DFT results

When a neutral oxygen vacancy in PbHfO3 (R3m) (simulation box of 35 atoms) is calculated with PBEsol0, the calculated ε(lowest unoccupied) − ε(highest occupied) is 2.269 eV.

We ran BEEF-vdW on a tantalum dopant on a rhenium site in Ba2CoReO6 (Fm-3m) (1/4 substitution) (remark: not the ground state) and found that its total spin magnetic moment of the cell is 9.999 Bohr magnetons and its maximum spin magnetic moment on a single atom is 2.514 Bohr magnetons.

We ran r²SCAN on a (110) film of Ti3WRu2 (thickness ≈ 9 Å) and found that its workfunction is 4.63 eV.

When the (100) surface of Ti3In (Pmmn) (11.8 Å film) is calculated with r2SCAN+rVV10 (remark: doubtful: it includes the strain energy of another functional's geometry), the surface energy σ is 1.99 J/m2.

When B2 PtAl is calculated with MACE-MPA-0 (machine-learned potential), the C11 is 141.7 GPa, the C12 is 204.6 GPa and the C44 is 71.81 GPa.

When the (010) face of Cr4Ni (Fmmm) (7.7 Å thick film) is calculated with optB86b-vdW (remark: doubtful: it includes the strain energy of another functional's geometry), the surface energy σ is 3.28 J/m2.

When the (010) surface of Li2Ba2ZrS5 (C2/m) (6.0 Å film) is calculated with PBEsol, the conduction band minimum below the vacuum level is 4.09 eV.

When a molybdenum dopant on a titanium site (site 1 of 3) in Ti5Co3 (P4/mmm) (1/20 substitution) is calculated with r²SCAN, the a is 2.996 Å, the lattice constant c is 12.67 Å, the average nearest-neighbor distance at the 8-coordinate dopant site is 2.604 Å and the relative change in mean atomic volume is 0.128 %.

In experiments on CeRh3B2 (P6/mmm), a = 5.499, c = 3.085 Å (diffraction). When CeRh3B2 (P6/mmm) is calculated with PBEsol, the a is 5.417 Å and the lattice constant c is 3.072 Å.

We ran revTPSS on the (010) face of HgSbTeI (Cm) (6.4 Å thick film) and found that its VBM depth below vacuum is 5.02 eV.

When a tin dopant on a silicon site (site 1 of 2) in Hf2NiSi3 (Fmmm) (1/18 substitution) is calculated with r²SCAN, the D(E) averaged from about 0.4 eV below to about 0.4 eV above E_F is 0.254 states/eV per atom.

When a (100) film of Mg2Ag2In (thickness ≈ 8 Å, indices referred to the ordered cell, Cu substituted for the outermost Ag) is calculated with HISS (remark: doubtful), the D(E) averaged from about 0.2 eV below to about 0.2 eV above E_F is 0.325 states/eV per atom.

When the (100) face of CdHg2S3 (I-4m2) (6.2 Å thick film) is calculated with PBEsol, the conduction band minimum below the vacuum level is 4.54 eV.

When neutral sodium on the thallium site in Fr2NaTlCl6 (Fm-3m) (simulation box of 40 atoms) is calculated with r2SCAN+D3(BJ) (remark: doubtful: the cell's symmetry or starting geometry may have kept it from a lower structure), the calculated ε(lowest unoccupied) − ε(highest occupied) is 0.000 eV.

We ran PET-OMat-S (machine-learned potential) on neutral silicon on the carbon site in Sn2Si5C (Pm) (32-atom cell, μ_i = μ_i(pure element)) and found that its defect formation energy is -2.63 eV.

When the (010) face of Y3GeTe2 (C2/m) (19.0 Å thick film) is calculated with PET-OMat-S (machine-learned potential), the surface energy σ is 1.20 J/m2.

We ran HSE12 on Au substituting for Pt (10-fold site) in Pt3Si (Pnma) (4.17% Au) and found that its D(E) averaged from about 0.4 eV below to about 0.4 eV above E_F is 0.206 states/eV per atom.

We ran PBEsol+SOC on a silicon dopant on a germanium site (site 2 of 7) in Sn5Ge7 (Cm) (doped with 7.14% silicon) and found that its D(E) averaged from about 0.4 eV below to about 0.4 eV above E_F is 0.114 states/eV per atom.

When the (11-20) face of CrWCN (P3m1) (7.0 Å thick film) is calculated with PBEsol, the workfunction is 4.69 eV.

When IrRh2NiAl4 (Amm2) is calculated with PBEsol, the D(E) averaged from about 0.4 eV below to about 0.4 eV above E_F is 0.420 states/eV per atom.

When a neutral hydrogen interstitial defect in alpha-K3NiO2 (24-atom cell, μ_i = μ_i(pure element)) is calculated with PBEsol, the defect formation energy is 0.34 eV.

We ran LDA on Pt5S5Se3Te2 (P3m1) and found that its D(E) averaged from about 0.4 eV below to about 0.4 eV above E_F is 0.291 states/eV per atom.

We ran GW (G0W0@r2SCAN) on a sheet of Re2SSe2Te (P-1) (1 layer) and found that its calculated energy band gap is 2.14 eV.

When U2Ir2In (P4/mbm) is calculated with rVV10, the D(E) averaged from about 0.2 eV below to about 0.2 eV above E_F is 2.058 states/eV per atom, the spin polarisation in the vicinity of the Fermi level is 53.57 % and the maximum spin magnetic moment on a single atom is 1.402 Bohr magnetons.

When the (111) face of Sc6Ga2N (Fm-3m) (10.0 Å thick film) is calculated with r²SCAN, the average nearest-neighbor distance ⟨d_NN⟩ is 2.364 Å, the z_max − z_min of the slab's atomic positions is 7.748 Å and the minimum nearest-neighbour distance is 2.148 Å.

When Rb2MgIBr3 (C2/m) is calculated with GW (G0W0@HSE06), the calculated energy band gap is 5.83 eV.

We ran r²SCAN on the (110) face of Sc3MnNi2 (P4/mmm) (4.4 Å thick film) and found that its total magnetic moment per atom is 0.50 μ_B/atom.

When LiAg2SbSe4 (I-4) is calculated with PBEsol0 (remark: doubtful), the calculated largest energy gap near the Fermi level is 1.777 eV.

When a gallium dopant on a platinum site in Pt2NiCu9 (P-3m1) (1/6 substitution) is calculated with PBEsol, the substitution energy E_sub is -0.41 eV.

We ran r²SCAN on the (001) face of Sr4Ag (I4/m) (6.0 Å thick film) and found that its surface energy σ is 0.50 J/m2.

When the (10-10) face of La3PdSn3Ge2 (P-62m) (13.2 Å thick film) is calculated with BEEF-vdW, the workfunction is 2.89 eV.

Experiment gives Li2CuO2 (orthorhombic Immm) an ordered moment of 0.963 μB (single crystal, for Cu, 2 K, single-crystal neutron diffraction). When Li2CuO2 (C2/m) is calculated with r2SCAN0, the calculated ε(lowest unoccupied) − ε(highest occupied) is 4.468 eV and the maximum spin magnetic moment on a single atom is 0.744 Bohr magnetons.